{"formula": "tetragonal VGeO₄", "sg": "I4̄", "case": "-3% uniaxial deformation along [001], cell otherwise fixed", "xc": "DFT (LDA)", "net magnetic moment μ [μ_B/atom]": 0.17}
{"formula": "monoclinic Ru₂CaS₅O", "sg": "Cm", "xc": "DFT-PBEsol", "calculated electronic band gap [eV]": 0.00}
{"formula": "orthorhombic PdCa₂O₄", "sg": "Cmmm", "xc": "DFT-HSE06", "enthalpy of formation [eV/atom]": -1.98}
{"formula": "BaTiNb2O8", "sg": "P-3m1", "case": "+3% uniaxial strain along [11-20]", "xc": "rev-vdW-DF2", "volume [Å³ per atom]": 17.5}
{"formula": "rhombohedral ordered PbS₀.₈Te₀.₂", "sg": "R3̄m", "case": "biaxially strained by -1% in the (112̄0) plane", "xc": "DFT-HSE06", "calculated electronic band gap [eV]": 0.78}
{"formula": "cubic Mn₃Si", "sg": "Fm3̄m", "case": "-2.4% [001] uniaxial strain", "observed": "unstrained Mn3Si (Fm-3m): volume 11.71 Å³/atom (diffraction)", "xc": "AM05", "volume [Å³ per atom]": 10.6}
{"formula": "cubic PdIn₇Au₄", "sg": "P4̄3m", "xc": "r²SCAN+SOC", "enthalpy of formation [eV/atom]": -0.28}
{"formula": "orthorhombic SiGa", "sg": "Amm2", "xc": "r²SCAN-L", "calculated electronic band gap [eV]": 0.00}
{"formula": "monoclinic Y₂TeSeF₂", "sg": "C2/m", "xc": "DFT-PBEsol", "remark": "doubtful", "average ε_∞": 7.014, "long-wavelength index of refraction (isotropic average)": 2.648}
{"formula": "Ti2VSi2", "sg": "P4/mbm", "xc": "DFT-HSE06", "enthalpy of formation [eV/atom]": -0.79}
{"formula": "Sr2AlGeP", "sg": "P21/m", "case": "on the lattice of Ca2AlGeP", "xc": "DFT-HSE06", "calculated minimum direct energy gap [eV]": 0.208}
{"formula": "orthorhombic Ni₂AuLa₂", "sg": "Immm", "xc": "PBEsol+DMFT", "maximum PM-phase persistent d-shell moment [μ_B]": 0.073, "largest instantaneous d-shell moment m_inst [μ_B]": 1.007, "quasiparticle mass renormalisation": 1.198}